DyBiBr₆ [R3, rhombohedral] by r2SCAN+rVV10 => shear modulus 6 GPa, Young's modulus 17 GPa
Cu₁₀Hg₃Zn₂Sn₅S₂₀ [C2, monoclinic], arsenic interstitial by the study of a defect (r2SCAN, against HSE06's band edges) => defect's formation energy in mid-gap, under the growth that favours it 2.17 eV, interstitial's formation energy in mid-gap, from its element 2.17 eV
La₃YO₆ [R3̄, rhombohedral] by HSE06 hybrid DFT => calculated band gap 5.4 eV
BaZrN2 [P4/nmm] by HSE06 hybrid DFT => calculated least direct gap 2.07 eV [observed: smallest direct gap = 1.99 eV (298 K, diffuse reflectance)]
Ni₈Si [I4/mmm, tetragonal], compare: mixture by RPBE against the same mixture relaxed again => energy in RPBE above the mixture of its competing phases 20 meV per atom
Nb2B [I4/mcm], (001) surface by r2SCAN meta-GGA => work function 4.9 eV
MoAlB MAB phase [Cmcm, orthorhombic] by r2SCAN meta-GGA => energy of formation -0.5 eV per atom [observed: formation enthalpy = -0.456 eV/atom (layered orthorhombic MoAlB, ceramic, 298 K, thermal analysis and calorimetry with literature data for MoB and Al)]
Ti₈O₁₅ [P1̄, triclinic] by r2SCAN+U => calculated least direct gap 0.66 eV